First-principles data

Compound & Symmetry & Method & Remark & Result & experiment \\
\hline
tetragonal SnInAgTe$_4$ & No. 82 & MACE-MPA-0 (machine-learned potential) & - & volume per atom 36.0 Å³ per atom & - \\
BaB6 & Pm-3m & revPBE0 & - & volume per atom 11.1 Å³ per atom & volume 11.11 Å³/atom (diffraction) \\
trigonal LuGeTeO$_6$ & No. 149 & r2SCAN+rVV10 & doubtful: it includes the strain energy of another functional's geometry & ΔH$_f$ -2.11 eV per atom & - \\
rhombohedral ordered Mg$_{0.25}$Cd$_{0.75}$Te & No. 160 & PBEsol & - & calculated direct band gap 0.926 eV & - \\